1T-palladium ditelluride by RPBE -> volume per atom 26.0 A^3/atom; vs experiment: volume 23.90 Å³/atom (113 K, diffraction)
51R-SiC (space group R3m), -1% biaxial strain in the (0001) plane by DFT (PBEsol) -> volume per atom 10.1 A^3/atom; vs experiment: unstrained SiC (51-layer polytype, R3m): volume 10.34 Å³/atom (diffraction)
In2Si2O7 (space group C2/m) by DFT (PBEsol) -> volume per atom 12.1 A^3/atom; vs experiment: volume 11.89 Å³/atom (300 K, diffraction)
rhombohedral CuPb4Se4S4 (space group R3m, #160) by DFT (PBE) -> volume per atom 27.6 A^3/atom
orthorhombic BaPbPI (space group Pmm2, #25), external pressure of 1 GPa by DFT (PBE) -> volume per atom 46.1 A^3/atom
hexagonal WNbS4 (space group P-6m2, #187), biaxially strained by -1% in the (0001) plane by PBE+D3(BJ) -> volume per atom 17.7 A^3/atom
tetragonal copper cadmium germanium selenide, biaxially strained by +1.5% in the (110) plane by r2SCAN meta-GGA -> volume per atom 23.5 A^3/atom
cubic Pt3Ga7 (space group Im-3m, #229) by DFT (PBE) -> volume per atom 17.6 A^3/atom
hexagonal Ni6Si2Ge (space group P-6, #174) by PET-OMat-S (machine-learned potential) -> volume per atom 11.4 A^3/atom
NaLiClBr (space group R3m), at 1.5 GPa by LAK -> volume per atom 20.4 A^3/atom
monoclinic ordered Sn0.3Ge0.4Si0.3 (space group Cm, #8), biaxially strained by +2% in the (11-20) plane by r2SCAN meta-GGA -> volume per atom 26.1 A^3/atom
fcc cobalt metal by DFT (PBE) -> volume per atom 10.9 A^3/atom; vs experiment: volume 11.13 Å³/atom (diffraction)
rhombohedral ordered Ga0.5Al0.5Sb (space group R3m, #160) by SevenNet-0 (machine-learned potential) -> volume per atom 30.2 A^3/atom
tetragonal NiAuMg2 (space group P4/mmm, #123), biaxially strained by -1% in the (110) plane by DFT (PBE) -> volume per atom 16.2 A^3/atom
hexagonal MgCo6Ge6 (space group P6/mmm, #191), biaxially strained by +3% in the (0001) plane by PET-OMAD-S (machine-learned potential) -> volume per atom 13.3 A^3/atom; vs experiment: unstrained MgCo6Ge6 (P6/mmm): volume 13.27 Å³/atom (diffraction)
Fe3CoNi2 (space group P4/mmm), -1% biaxial strain in the (001) plane by SevenNet-0 (machine-learned potential) -> volume per atom 11.2 A^3/atom
trigonal ordered Hf0.5Ti0.5S2 (space group P-3m1, #164), -1.2% [0001] uniaxial strain by PET-MAD-S 1.6+D3(BJ) (machine-learned potential) -> volume per atom 20.5 A^3/atom
orthorhombic ZnGaAlO4 (space group Imma, #74), biaxially strained by +0.5% in the (001) plane by DFT (PBEsol) -> volume per atom 10.0 A^3/atom
tetragonal ordered Zr0.5Ti0.5O2 (space group P4/mmm, #123) by r2SCAN meta-GGA -> volume per atom 10.1 A^3/atom
orthorhombic ordered Sc0.8In0.2N (space group Immm, #71), biaxially strained by -0.75% in the (100) plane by DFT (PBEsol) -> volume per atom 11.3 A^3/atom
tetragonal ordered BaZr0.5Ti0.5O3 (space group P4/mmm, #123), -1% [110] uniaxial strain by PET-OMAD-S (machine-learned potential) -> volume per atom 13.5 A^3/atom
AuSbTe2 (space group R3m), -4.5% biaxial strain in the (11-20) plane by PET-OMAD-S (machine-learned potential) -> volume per atom 25.4 A^3/atom
CaF2-type AuIn2 by MS2 -> volume per atom 22.9 A^3/atom; vs experiment: volume 22.91 Å³/atom (diffraction)
PtCoNiSi6 (space group I4mm) by DFT (PBE) -> volume per atom 14.1 A^3/atom